Task: estimate the PET-MAD-S 1.6 (machine-learned potential) result for VWN2 [Pmm2] (at 2.5 GPa).
Answer: average volume per atom 9 A^3/atom

When unstrained TiO2 (P42/mnm) is measured, the volume is 10.40 Å³/atom (diffraction).
Task: estimate the PET-MAD-S 1.6 (machine-learned potential) result for titanium dioxide-II (+1% uniaxial deformation along [010]).
Answer: average volume per atom 10 A^3/atom

Q: What does WC give for ordered In0.5Al0.5N [P3m1, no. 156]?
A: The average volume per atom is 13 A^3/atom.

Q: What does DFT-r2SCAN give for ordered Ta0.4Nb0.6N [R-3m, no. 166]?
A: The average volume per atom is 11 A^3/atom.

Q: What does SevenNet-0 (machine-learned potential) give for ordered Ga0.5Al0.5N [P3m1, no. 156]?
A: The average volume per atom is 11 A^3/atom.

Task: estimate the DFT (LDA) result for Hf4SO7 [P1, no. 1] (-2% uniaxial deformation along [010]).
Answer: average volume per atom 11 A^3/atom

Task: estimate the DFT-PBE result for CaGa2 [R-3m].
Answer: average volume per atom 25 A^3/atom

Task: estimate the GFN1-xTB (tight binding) result for PbSiGe6 [Amm2, no. 38] (+1.6% uniaxial deformation along [010]).
Answer: average volume per atom 26 A^3/atom

Task: estimate the DFT-r2SCAN result for Ag3In4 [I4/mmm, no. 139].
Answer: average volume per atom 22 A^3/atom

Task: estimate the DFT-r2SCAN result for ordered GaP0.5As0.5 [Pmn21, no. 31] (under biaxial strain of -2% in the (001) plane).
Answer: average volume per atom 21 A^3/atom

When LiH (Fm-3m) is measured, the volume is 8.16 Å³/atom (diffraction).
Task: estimate the PET-OMat-S (machine-learned potential) result for B1 lithium hydride.
Answer: average volume per atom 8 A^3/atom

Task: estimate the DFT-PBEsol result for Zn3GaAlO6 [R3m, no. 160] (+3% uniaxial deformation along [0001]).
Answer: average volume per atom 11 A^3/atom

Experimentally, CdS (F-43m) at ambient pressure has a volume of 24.81 Å³/atom (diffraction).
Q: What does r2SCAN+D3(BJ) give for zinc-blende cadmium sulphide [F-43m, no. 216] (at 2 GPa)?
A: The average volume per atom is 24 A^3/atom.

Task: estimate the EAM (force field) result for MoCo [R-3m, no. 166] (under biaxial strain of -0.75% in the (0001) plane).
Answer: average volume per atom 14 A^3/atom

Task: estimate the EAM (force field) result for TaMo5 [P2/m].
Answer: average volume per atom 16 A^3/atom

Q: What does PET-OMat-S (machine-learned potential) give for La2NiMnS6 [Fm-3m, no. 225]?
A: The average volume per atom is 19 A^3/atom.